Simulation summary

Crystal, Symmetry, System, Functional, Remark, Calculated VBM–CBM gap [eV], lab value
cubic Ca6 O8 Ti1, Fm-3m, -, HSE06 hybrid DFT, -, 5.21, -
trigonal Cd5 Li2 O5, P3m1, -, HSE06 hybrid DFT, -, 0.00, -
trigonal Pb1 S7 Sb4, P-3m1, -, HSE06+D3, -, 0.60, -
cubic ordered Cd0.25Zn0.75S, P-43m, -, DD-RSH-CAM with spin-orbit coupling, -, 3.57, "Cd0.25Zn0.75S (alloy, P63mc): band gap 3.2 eV (film, optical absorption)"
trigonal ordered Mg0.2Zn0.8O, P3m1, -, r2SCANh, -, 2.36, "Mg0.2Zn0.8O (wurtzite, P63mc): band gap 3.58 eV (film, 300 K, UV-Vis transmittance and reflectance)"
tetragonal Mn1 O4 Pt1, I41md, -, HSE06 hybrid DFT, -, 1.33, -
rhombohedral Nd1 Sb3 Te6, R-3m, -, HSE06+D3, 4f levels left out, 0.80, -
CdGa4Sb4Se, R3m, -, G0W0 with spin-orbit coupling, -, 0.41, -
trigonal Gd2 I2 Sn1, P-3m1, -, HSE06 hybrid DFT, -, 0.22, -
orthorhombic thulium(III) telluride, Fddd, -, r2SCAN+rVV10, 4f levels left out, 0.81, -
monoclinic Bi7 F11 O5, C2, -, r2SCAN meta-GGA, -, 4.53, band gap 4.05 eV (UV-vis diffuse reflectance)
orthorhombic Hf1 N6 Sr7, Pbcn, start: r²SCAN, GW (G₀W₀@r2SCAN), -, 2.14, -
rhombohedral Au1 O2 Sc1, R-3m, -, r2SCAN meta-GGA, -, 2.22, -
Ti2Si2O7, C2/m, -, r2SCANh, -, 2.39, -
orthorhombic Ba1 Mg2 O3, Immm, -, HSE06 hybrid DFT, -, 4.70, -
orthorhombic Cd2 Mg1 Te3, Imm2, -, HSE06 hybrid DFT, -, 2.07, -